Simulation summary

## B4C4La (P-6m2)
PET-MAD-S 1.6 (machine-learned potential) results
volume: 12.9 A^3/atom

## A7 elemental phosphorus (R-3m), -3% biaxial strain in the (0001) plane, other dimensions held
HSE12s results
calculated band gap Eg: 0.00 eV
experiment: unstrained P (black phosphorus (orthorhombic), Cmce): band gap = 0.33 eV (4.4 K, scanning tunneling spectroscopy)

## In4PbPd6Sn (C2/m)
PET-OMat-S (machine-learned potential) results
bulk modulus: 94 GPa

## C6H2Br4 (P2_1/c)
rVV10 results
formation enthalpy: -0.07 eV per atom